DFT results

Within DFT-HSE06, yttrium bismuth bromide (YBiBr6) (space group C2/m) is found to have a calculated electronic band gap of 3.72 eV. Within DFT-r2SCAN, monoclinic NaNiO2 (remark: the magnetic order is undecided) is found to have a total magnetic moment per atom of 0.25 μB/atom. Within G0W0 with spin-orbit coupling, fluorite-type HgF2 is found to have a calculated electronic band gap of 3.28 eV. Ir2CoGe (space group I4/mcm) was studied in DFT-r2SCAN, where its mass per unit volume equals 15.67 g/cm3, its E_coh per atom equals 5.78 eV atom⁻¹ and its Fermi-level density of states equals 0.36 per eV per atom. manganese vanadium oxide (MnVO4) (space group Pnc2) was studied in DFT-r2SCAN, where its mass per unit volume equals 4.91 g/cm3, its E_hull (compound itself excluded from the hull) equals 38 meV atom⁻¹, its E_coh per atom equals 5.52 eV atom⁻¹ and its Fermi-level density of states equals 0.22 per eV per atom. MgGeO2(OH)2 (space group P21/c) (pH: 7) was studied in a Pourbaix diagram (r²SCAN+rVV10, with tabulated energies of ions and oxides), where its Gibbs free energy relative to the stable Pourbaix phases at 1.23 V and pH 7 equals 0.07 eV atom⁻¹, its fraction of atoms, not counting oxygen and hydrogen, that pass into solution or the gas phase at pH 7 and a potential of 1.23 V equals 100 % and its PBR based on oxygen-containing solid products (pH 7, 1.23 V) equals 0.0. Within DFT-HSE06, strontium tin arsenide (SrSn2As2) (space group R-3m) is found to have an enthalpy of formation of -0.58 eV atom⁻¹. copper nickel oxide (Cu2NiO3) (space group Pmmn) was studied in DFT-r2SCAN, where its mass per unit volume equals 6.64 g/cm3 and its E_coh per atom equals 4.35 eV atom⁻¹.